GdY17FeGa5O36 [Cm]
functional: r2SCAN
bulk elastic modulus: 149 GPa

Ir₂BiSb₅ [C2/m]
functional: r²SCAN+rVV10
bulk elastic modulus: 108 GPa

Na₃PbNb₄O₁₂ [Im3̄]
functional: r2SCAN
bulk elastic modulus: 144 GPa

LuTi2N2 [Immm]
functional: r2SCAN
bulk elastic modulus: 173 GPa

mullite-type Bi₂Al₄O₉
functional: PBEsol
bulk elastic modulus: 113 GPa
experiment: bulk modulus = 122 GPa (synchrotron powder XRD in diamond anvil cell)

ZrVReO₈ [P2₁]
functional: r²SCAN+rVV10
bulk elastic modulus: 64 GPa

β-nickel dihydroxide
functional: r²SCAN+U+rVV10
bulk elastic modulus: 73 GPa
experiment: bulk modulus = 88 GPa

Rb₂CoSe₂ [Ibam]
functional: r²SCAN+rVV10
bulk elastic modulus: 25 GPa

CuHgAlTe3 [C2221]
functional: r²SCAN+rVV10
bulk elastic modulus: 53 GPa

Nb₃Re₂Sb₂ [I4/mmm]
functional: r2SCAN
bulk elastic modulus: 52 GPa

CsSc₄Ir₁₂Zn₂Ge₂ [I4/mmm]
functional: r2SCAN
bulk elastic modulus: 103 GPa

neodymium oxycyanamide [P3̄m1]
functional: r²SCAN+D4
bulk elastic modulus: 119 GPa

Si₃₉C₄₁ [P4̄]
functional: r2SCAN
bulk elastic modulus: 230 GPa

CoGeTeO₆ [P4₂nm]
functional: r²SCAN+U
bulk elastic modulus: 209 GPa

caesium nitrate [Pa3̄]
functional: PBEsol
bulk elastic modulus: 17 GPa
experiment: CsNO3 (P31): bulk modulus = 19.2 GPa

Nb₃Si₅As [C2]
functional: r²SCAN+rVV10
bulk elastic modulus: 180 GPa